Calculated properties

β-VO(PO4) (Pnma) was studied in r2SCAN+rVV10, where its volume equals 11.6 A^3/atom. Experimentally, it has a volume of 11.87 Å³/atom (diffraction).
inverse perovskite lithium barium fluoride was studied in DFT-HSE06, where its enthalpy of formation equals -3.63 eV atom⁻¹.
Within HSE06+D3, bismuthyl bromide (BiOBr) (Pnma, No. 62) is found to have a net spin moment of 0.00 μB per atom.
TiGa₂ZnN₄ (P2₁, No. 4) was studied in DD-r2SCANH with spin-orbit coupling, where its calculated energy band gap equals 4.16 eV.
Within DFT-r2SCAN, Bi₂Sb₂Te₃ (R-3m, No. 166) is found to have a net spin moment of 0.00 μB per atom.
Within DFT-r2SCAN, neodymium zirconate (Nd₂Zr₂O₇) (Fd-3m, No. 227) is found to have a bulk modulus K of 176 GPa. As measured, it has a bulk modulus of 145 GPa (powder, high-pressure X-ray diffraction).
Pb₃Zr₅S (P6₃/mcm, No. 193) was studied in r2SCAN with the coupling to phonons, where its r2SCAN Sommerfeld coefficient equals 10.95 mJ/(mol K²).
CuSr₂LiH₆ (Pm-3m, No. 221) was studied in DFT-r2SCAN, where its volume equals 10.8 A^3/atom.
Within DFT-r2SCAN, LaNi2Sn2 (P4/nmm) is found to have an rms group velocity of electrons at the Fermi energy of 4.83 10⁵ m/s.
InLi₄I₅ (I4/m, No. 87) was studied in r2SCAN+rVV10, where its volume equals 30.1 A^3/atom.
Within DFT-PBEsol, InHg₂LiTe₄ (I-42m, No. 121) is found to have an enthalpy of formation of -0.36 eV atom⁻¹.
Within DFT-r2SCAN, Sb₂AsO₈P (P-1, No. 2) is found to have an enthalpy of formation of -1.70 eV atom⁻¹.
Within DFT-r2SCAN, Re₂NaO₆ (Fm-3m, No. 225) is found to have a net spin moment of 0.00 μB per atom.
Within r2SCAN+rVV10, NbSi₂P₄H (P6₃/mmc, No. 194) is found to have a volume of 17.0 A^3/atom.
Os₂YbP₂ (I4/mmm, No. 139) was studied in DFT-r2SCAN, where its enthalpy of formation equals -0.81 eV atom⁻¹.
Within r2SCAN+rVV10, CsGeIBr2 (Amm2) is found to have a volumetric mass density of 4.39 g/cc.
Within r2SCAN+rVV10, averaged at 300 K, TlGe₂I₅ (I4/mcm, No. 140) is found to have an average hole effective mass of 1.11 m0.
Os₂TaTb (Fm-3m, No. 225) was studied in DFT-HSE06 (remark: 4f levels left out), where its calculated energy band gap equals 0.00 eV.
BiCaNaSeS₂ (Imm2, No. 44) was studied in r2SCAN+rVV10, where its volumetric mass density equals 4.78 g/cc, its decomposition energy ΔE_d (compound minus competing phases) equals 37 meV per atom and its E_coh equals 3.83 eV atom⁻¹.
NaAlC₂N₄ (C2/m, No. 12) was studied in r2SCAN, of the electrons alone, where its birefringence δ equals 0.546 and its optical refractive index equals 1.777.
Within DFT-r2SCAN, Y₂CaH₄O₂ (Imm2, No. 44) is found to have a m_e* of 1.69 m0.
Within DFT-PBEsol, ZrB12 (Fm-3m) is found to have an enthalpy of formation of -0.23 eV atom⁻¹.
MnRhAs (P-62m) was studied in DFT-r2SCAN, where its current spin polarization equals 0.0 %, its minimum plasma energy ħω_p over all directions equals 2.30 eV, its ω_p (maximum over directions) equals 2.68 eV, its product of bulk resistivity and electron mean free path equals 23.4 10⁻¹⁶ Ω m², its ρ × λ (best axis) equals 22.4 10⁻¹⁶ Ω m² and its highest ρλ among the transport axes equals 25.5 10⁻¹⁶ Ω m².
PbRh₆SbAs₃ (P-6m2, No. 187) was studied in DFT-r2SCAN, where its volumetric mass density equals 10.81 g/cc, its decomposition energy ΔE_d (compound minus competing phases) equals 54 meV per atom, its E_coh equals 4.67 eV atom⁻¹ and its DOS at the Fermi level equals 0.46 per eV per atom.